Simulation summary

## intermetallic Mo$_{6}$IrPt (space group Pm$\bar{3}$), Ni dopant on a Pt site, 1-in-4 replacement
DFT-r2SCAN results
remark: doubtful: the average over energy may be far from the value at the Fermi level itself, and can even change the other way
mean density of states in a window of roughly ±0.4 eV centred on E$_{F}$: 1.032 states/eV per atom

## hafnium zirconium nitride (HfZr$_{3}$N$_{4}$) (space group Pm$\bar{3}$m)
DFT-r2SCAN results
mean density of states in a window of roughly ±0.4 eV centred on E$_{F}$: 0.299 states/eV per atom

## intermetallic Nb$_{2}$CuAl (space group Pmmm)
MS2 results
mean density of states in a window of roughly ±0.4 eV centred on E$_{F}$: 0.615 states/eV per atom

## NiAs-type PtSn (space group P6$_{3}$/mmc), Ni dopant on a Pt site, 1-in-16 replacement
DFT-PBE results
mean density of states in a window of roughly ±0.4 eV centred on E$_{F}$: 0.387 states/eV per atom

## Ge$_{2}$SiC (space group Cm)
DFT-PBEsol results
mean density of states in a window of roughly ±0.4 eV centred on E$_{F}$: 0.089 states/eV per atom

## Mo$_{2}$PAs$_{3}$ (space group Cm), Si dopant on a P site, 1-in-6 replacement
DFT-r2SCAN results
mean density of states in a window of roughly ±0.4 eV centred on E$_{F}$: 0.304 states/eV per atom

## pyrite-type platinum diantimonide (space group Pa$\bar{3}$), neutral N at an interstitial site, supercell of 24 atoms
DFT-PBE results
mean density of states in a window of roughly ±0.4 eV centred on E$_{F}$: 0.279 states/eV per atom

## Fe$_{2}$Ni$_{4}$LiZnAl$_{4}$ (space group Pm)
DFT-PBEsol results
mean density of states in a window of roughly ±0.4 eV centred on E$_{F}$: 0.647 states/eV per atom
spin polarisation near the Fermi level: -18.95 %
largest atomic spin magnetic moment: 1.365 μB

## copper gallium sulfide (space group Cm), P dopant on a S site (next to 3 Cu and 1 Ga), 1-in-16 doping, with -1% equibiaxial strain parallel to (10$\bar{1}$0)
DFT (LDA) results
mean density of states in a window of roughly ±0.4 eV centred on E$_{F}$: 0.204 states/eV per atom

## SnGe3 (space group R3m), under +0.5% of biaxial strain in the (0001) plane ({111} on the underlying cubic axes)
DFT (LDA) results
mean density of states in a window of roughly ±0.4 eV centred on E$_{F}$: 0.089 states/eV per atom

## CuO (space group P42/mmc), P substituting for O, 1 in 16
DFT-PBEsol results
mean density of states in a window of roughly ±0.4 eV centred on E$_{F}$: 0.509 states/eV per atom

## tantalum niobium carbide (TaNbC) (space group P2/m)
DFT-PBEsol results
mean density of states in a window of roughly ±0.4 eV centred on E$_{F}$: 0.386 states/eV per atom

## tantalum tungsten molybdenum silicide (Ta$_{2}$WMoSi$_{8}$) (space group Cmm2)
RPBE results
mean density of states in a window of roughly ±0.4 eV centred on E$_{F}$: 0.246 states/eV per atom

## silver subfluoride (Ag$_{2}$F)
SCAN results
mean density of states in a window of roughly ±0.4 eV centred on E$_{F}$: 0.105 states/eV per atom

## zirconium chromium boride (Zr$_{2}$CrB$_{2}$) (space group P4/mbm), Hf dopant on a Zr site, 1-in-12 replacement
DFT-r2SCAN results
remark: not the ground state
mean density of states in a window of roughly ±0.4 eV centred on E$_{F}$: 0.574 states/eV per atom
spin polarisation near the Fermi level: -57.43 %
total spin moment per cell: 10.34 μB
largest atomic spin magnetic moment: 1.964 μB

## intermetallic TaWMo (space group P3m1), neutral Mo on the Ta site, supercell of 27 atoms
DFT-PBEsol results
mean density of states in a window of roughly ±0.4 eV centred on E$_{F}$: 0.497 states/eV per atom

## molybdenum tin sulfide (Mo$_{6}$SnS$_{8}$) (space group R$\bar{3}$)
vdW-DF-C09 results
remark: doubtful: the average over energy may be far from the value at the Fermi level itself, and can even change the other way
mean density of states in a window of roughly ±0.4 eV centred on E$_{F}$: 0.496 states/eV per atom

## Al2Cu (space group Pmmm)
DFT-PBEsol results
mean density of states in a window of roughly ±0.4 eV centred on E$_{F}$: 0.330 states/eV per atom

## Ir4ZnAlB4 (space group C2/m)
DFT-r2SCAN results
mean density of states in a window of roughly ±0.4 eV centred on E$_{F}$: 0.212 states/eV per atom

## NiAs-type SnCu (space group P6$_{3}$/mmc), Au dopant on a Cu site, 12.5% Au doping
DFT (LDA) results
mean density of states in a window of roughly ±0.4 eV centred on E$_{F}$: 0.319 states/eV per atom

## Li$_{2}$Ga$_{2}$SiGe (space group P$\bar{4}$m2), neutral Si vacancy defect, supercell of 24 atoms
optB88-vdW results
mean density of states in a window of roughly ±0.4 eV centred on E$_{F}$: 0.143 states/eV per atom

## intermetallic CoAgCu$_{2}$ (space group P3m1)
r²SCAN+rVV10 results
mean density of states in a window of roughly ±0.4 eV centred on E$_{F}$: 0.461 states/eV per atom
spin polarisation near the Fermi level: -39.46 %
largest atomic spin magnetic moment: 2.065 μB

## WTiMo2Te8 (space group P3m1), neutral tellurium-site vacancy (site 8 of 8), 36-atom supercell
DFT-r2SCAN results
mean density of states in a window of roughly ±0.4 eV centred on E$_{F}$: 0.333 states/eV per atom

## indium (space group Im$\bar{3}$m)
DFT-PBE results
mean density of states in a window of roughly ±0.4 eV centred on E$_{F}$: 0.479 states/eV per atom
direction-averaged Drude plasma frequency: 9.829 eV
orientationally averaged ρλ figure of merit: 7.583 10⁻¹⁶ Ω m²
experiment: In (I4/mmm): plasma energy 10.9 eV (unrestricted Drude plus two-Lorentz fit)

## 1T-zirconium ditelluride (space group P$\bar{3}$m1), Sb dopant on a Te site, 1-in-18 replacement
r²SCAN+D3(BJ) results
mean density of states in a window of roughly ±0.4 eV centred on E$_{F}$: 0.252 states/eV per atom

## Si$_{5}$C$_{4}$Ge (space group Cm), N dopant on a C site (site 4 of 4), 8.33% N doping
DFT-PBEsol results
mean density of states in a window of roughly ±0.4 eV centred on E$_{F}$: 0.130 states/eV per atom

## face-centered cubic cadmium
DFT-PBEsol results
remark: doubtful
mean density of states in a window of roughly ±0.4 eV centred on E$_{F}$: 0.373 states/eV per atom

## Ti$_{3}$Co$_{3}$Ge$_{2}$Si (space group P3)
PW91 results
mean density of states in a window of roughly ±0.4 eV centred on E$_{F}$: 0.746 states/eV per atom

## tungsten molybdenum nitride (W$_{4}$Mo$_{3}$N$_{7}$) (space group P$\bar{6}$m2), Nb dopant on a Mo site (site 2 of 2), 11.1% Nb doping
RPBE results
mean density of states in a window of roughly ±0.4 eV centred on E$_{F}$: 0.534 states/eV per atom

## vanadium boride (V$_{2}$B$_{3}$) (space group Cmcm), C dopant on a B site (site 3 of 3), 16.7% C doping
DFT-PBE results
mean density of states in a window of roughly ±0.4 eV centred on E$_{F}$: 0.474 states/eV per atom

## intermetallic RhPt (space group R$\bar{3}$m), neutral Rh on the Pt site, supercell of 32 atoms
DFT-r2SCAN results
mean density of states in a window of roughly ±0.4 eV centred on E$_{F}$: 1.512 states/eV per atom

## fcc copper, neutral single vacancy, supercell of 27 atoms
DFT-r2SCAN results
mean density of states in a window of roughly ±0.4 eV centred on E$_{F}$: 0.259 states/eV per atom